DFT results

WPd3Cu2 (space group No. 123), (001) in-plane biaxial strain of +1% | r²SCAN | mean atomic volume 13.9 Å³ per atom
C7H5Bi (space group No. 7) | r²SCAN+D3(BJ) | effective mass of electrons 0.82 mₑ
ScCuAlSn (space group No. 47) | r²SCAN | calculated E_gap 0.00 eV
LaYSn2Sb2O12 (space group No. 157), (0001) in-plane biaxial strain of +2.25% | PBEsol | mean atomic volume 14.1 Å³ per atom
LiH3NI (space group No. 4) | rev-vdW-DF2 | effective mass of electrons 0.38 mₑ
BaPtHgGa2 (space group No. 119) | vdW-DF2 (remark: doubtful: it relaxed to a cell whose proportions differ from the given one's by over 8%) | formation energy -0.49 eV per atom
Sn2VMo2Se10 (space group No. 164), keeping the Sn2VMo2S10 lattice | HSE06 | DOS near EF (about ±0.4 eV) 0.230 states/eV per atom | spin polarisation of the electronic states near the Fermi level 24.55 % | largest single-site spin moment (m_max) 1.734 μ_B
TaCoTe2 (space group No. 14) | rev-vdW-DF2 | mean atomic volume 22.3 Å³ per atom [lab value: volume = 22.21 Å³/atom (298 K, diffraction)]
NiCo5Ge3 (space group No. 193), at 6 GPa | PBEsol | DOS near EF (about ±0.4 eV) 1.036 states/eV per atom | spin polarisation of the electronic states near the Fermi level -13.98 % | largest single-site spin moment (m_max) 0.428 μ_B
Zr3Pd2Ni2Bi2As2 (space group No. 6) | PET-OMat-S (machine-learned potential) | incompressibility 102 GPa
Zn2Hg2SeTe3 (space group No. 156) | PBEsol | density ρ 6.931 g/cm^3 | mean distance to the closest neighbouring atom 2.641 Å | a-axis length 4.366 Å | length of lattice vector c 14.42 Å | ⟨dNN⟩ (Zn site, 4-fold coordination) 2.649 Å
In3Ga3PAs5 (space group No. 146) | r²SCAN | a-axis length 7.141 Å | length of lattice vector c 20.49 Å | density ρ 5.281 g/cm^3 | mean distance to the closest neighbouring atom 2.493 Å | smallest first-neighbour distance of phosphorus 2.440 Å | longest center-to-vertex distance in the P coordination polyhedron 2.581 Å
LaFeO3 (space group Imma) | PBEsol+SOC | net spin moment 0.00 μ_B/atom [lab value: LaFeO3 (orthorhombic perovskite, Pnma): saturation moment per atom = 0.0088 μB (single crystal, in a saturating field, weak ferromagnetic moment of canted antiferromagnet, bulk)]
Sr2Pt3Sb4 (space group No. 115) | r²SCAN | mean atomic volume 25.9 Å³ per atom
Zn2Ga2S2Se3 (space group No. 164) | SCAN+rVV10 | mean atomic volume 21.0 Å³ per atom
MnCd2 (space group P4/mmm) | PBEsol+SOC (remark: not the ground state) | net spin moment 1.14 μ_B/atom
SnGeSeTe (space group No. 160), uniaxial ε_[0001] = +3%, ε⊥ = 0 | vdW-DF3-opt1 | calculated E_gap 0.18 eV
Ba4ZrTaRu2O12 (space group No. 166), (0001) in-plane biaxial strain of +1% | MACE-MPA-0 (machine-learned potential) | strain energy Es 1.828 meV/atom | half-trace of the in-plane stress tensor (compression negative) 1.955 GPa
Ag3AsS4 (space group Pmn21), +2% biaxial strain in the (100) plane | M06-2X | calculated E_gap 4.39 eV
MnRu2PdCo2 (space group No. 99), keeping the MnFe2PdCo2 lattice | PBEsol | DOS near EF (about ±0.2 eV) 1.301 states/eV per atom | spin polarisation of the electronic states near the Fermi level -12.58 % | largest single-site spin moment (m_max) 3.048 μ_B | MCA energy (positive for easy-axis anisotropy) -0.067 meV/atom | magnetocrystalline anisotropy constant K (K > 0 for an easy axis) -0.898 MJ/m³ | atomic orbital magnetic moment (most magnetic element) 0.019 μ_B
Co3NiGe4 (space group C2/m) | HSE06 | mean atomic volume 12.9 Å³ per atom
Cd3Hg2ZnTe6 (space group No. 156), +2.4% equibiaxial strain in (0001), other strain components zero | HSE06 | calculated smallest direct gap 0.649 eV | half-trace of the in-plane stress tensor (compression negative) 2.025 GPa
BaMg2AgSi (space group No. 107), (001) in-plane biaxial strain of +3% | PBEsol | strain energy Es 9.088 meV/atom | half-trace of the in-plane stress tensor (compression negative) 2.003 GPa
V2MoTiN4 (space group P-6m2) | vdW-DF3-opt1 | calculated E_gap 0.00 eV